Simulation summary

compound & symmetry & system & theory & remark & result & measured \\
\hline
hexagonal CaSrNI & P-6m2, hexagonal & neutral missing N atom (v_N), 32-atom cell & DD-r²SCANH & - & calculated E_LUMO − E_HOMO 0.000 eV & - \\
Ac2SiBr2 & - & neutral missing Br atom (v_Br) in a sheet, 35-atom cell, from the pure elements & r²SCAN & doubtful & formation energy 3.87 eV & - \\
rhombohedral YLaSeS & R3m, rhombohedral & (11-20) surface plane, 8.0 Å film & r²SCAN+SOC & - & work function 2.46 eV & - \\
Y5AuSe4 & I4/m & (100) surface, 4.5 Å film & HSE & doubtful & average DOS within approximately ±0.2 eV of the Fermi level 0.519 states/eV per atom & - \\
monoclinic ZnS (zinc monosulfide) & Cm, monoclinic & - & SevenNet-l3i5 (machine-learned potential) & - & volume 20.3 Å^3/atom & ZnS (P63mc): volume 19.81 Å³/atom (diffraction) \\
Ru-Rh-Al compound Ru4RhAl5 & - & film with its surfaces parallel to the (110) planes, about 9 Å thick ({310} on the underlying cubic axes), with Pt for the outermost Al & rev-vdW-DF2 & - & average DOS within approximately ±0.2 eV of the Fermi level 1.025 states/eV per atom & - \\
tetragonal Ca-Y-Cu compound CaY2Cu & P4/mmm, tetragonal & (110) surface plane, 12.4 Å film & r²SCAN & - & surface energy γ 0.81 J/m^2 & - \\
potassium copper chloride (KCuCl2) & - & film with its surfaces parallel to the (11-20) planes, about 10 Å thick (on the ordered crystal's own axes), with Rb for the outermost K & GGA-PBEsol & - & calculated electronic band gap 3.05 eV & - \\